Simulation summary

At the LDA+SOC level, a 2D sheet of Mo2ReS3Se3 (-1.5% in-plane biaxial strain) (remark: doubtful) shows a workfunction of 4.32 eV. According to PBE+D3(BJ), W4S7Se [P3m1] (biaxial ε∥ = +2.4%, (0001) plane) has a strain perpendicular to the (0001) plane of -0.761 %. According to PBEsol, Ga2TeS [Ima2] has a mass density of 5.306 g cm⁻³, an average nearest-neighbor distance ⟨dNN⟩ of 2.585 angstrom, an a-axis lattice constant of 6.202 angstrom, a b lattice parameter of 7.740 angstrom, a length of lattice vector c of 7.800 angstrom and an average distance from the Ga site to its 2 nearest neighbors of 2.700 angstrom. According to LDA, a sheet of NbMoO4 has a density of states within about 0.2 eV of the Fermi energy of 0.333 states/eV per atom. According to PBEsol, GeS2 [Pa-3] (at the lattice parameters of SnS2) has a density of states within about 0.4 eV of the Fermi energy of 0.651 states/eV per atom. According to rigid-ion Morse (force field), Ba3ZrTi2O9 [Amm2] (+3% biaxial strain in the (100) plane) has an average volume per atom of 14.0 Å3/atom. At the PET-OMat-S (machine-learned potential) level, RuPt5GeSi5 [Pm] shows a ΔEf of -0.55 eV/atom. At the PET-MAD-S 1.6 (machine-learned potential) level, Hf4CN2 [I4/mmm] shows a frequency of the lowest Γ-point optical mode (negative values denote imaginary frequencies) of 130.7 cm^-1. According to PBE0@PBE, CdHgS2 [P3m1] has a theoretical minimum direct band gap of 1.677 eV. According to PBEsol, CrN [I4/mmm] (pressure: 10 GPa) has a relative change in volume ΔV/V0 of -3.398 %. According to PBEsol, Sc2BiAlO6 [Cm] has an average volume per atom of 11.6 Å3/atom. In the lab, unstrained BP (F-43m) shows a band gap of 2.0 eV (298 K). According to PBE0, wurtzite BP [P63mc] (-0.5% biaxial strain in the (0001) plane) has a theoretical energy gap of 2.42 eV. At the HSEsol level, WMo3Te8 [Pmm2] shows a theoretical energy gap of 1.16 eV. According to PBEsol, Pt3NiGe2Si2 [Pm] (+1.2% uniaxial strain along [001]) has an average volume per atom of 14.9 Å3/atom. According to revTPSS, MgGeN2 [P21/c] has an electron effective mass m* of 0.24 m0. At the SevenNet-0 (machine-learned potential) level, NiPt [R-3m] (-1% biaxial strain in the (0001) plane) shows an average volume per atom of 13.4 Å3/atom. At the SevenNet-0 (machine-learned potential) level, Co5Cu3 [Fmm2] shows a bulk modulus B of 150 GPa. According to MACE-MPA-0 (machine-learned potential), one-dimensional long-period superstructure PdCu3 [P4/mmm] (applied [001]–[100] shear of +5.4%) has an E(ε) − E(0) of 9.796 meV per atom and a τ of 4.512 GPa. According to PBE, Ta2AsP [Imm2] (+2.25% uniaxial strain parallel to [100]) has a maximum distance from As to its first-shell neighbors of 2.624 angstrom and an average strain perpendicular to the loading direction of -0.688 %. At the GFN1-xTB (tight binding) level, V2N [P4_2/mnm] (remark: without LO-TO splitting) shows a highest phonon wavenumber at q = 0 (without LO–TO splitting) of 486 cm^-1. As measured, unstrained InP (zincblende, F-43m) has a band gap of 1.34 eV (300 K, direct). At the HSE06 level, InP (biaxial ε∥ = +1%, (001) plane) shows a theoretical energy gap of 1.21 eV. In experiments on unstrained Si2N2O (Cmc21), the volume is 11.76 Å³/atom (diffraction). According to PET-OMat-S (machine-learned potential), Si2N2O [Cmc2_1] (biaxial ε∥ = -2%, (010) plane) has an average volume per atom of 11.8 Å3/atom. At the LDA level, Pb2ZrTaO6 [Fm-3m] (remark: doubtful: it includes the strain energy of another functional's geometry) shows a ΔEf of -2.66 eV/atom. According to MACE-MPA-0 (machine-learned potential), In5ScN6 [Pmm2] has a Hill shear modulus of 44.60 GPa, a Hill-averaged Young's modulus of 118.0 GPa, a Hill-averaged Poisson ratio of 0.323, a longitudinal sound velocity vl (polycrystalline) of 5.292 km/s, a transverse acoustic velocity vT in polycrystalline form of 2.704 km/s and an elastic Debye temperature θD of 358.3 K.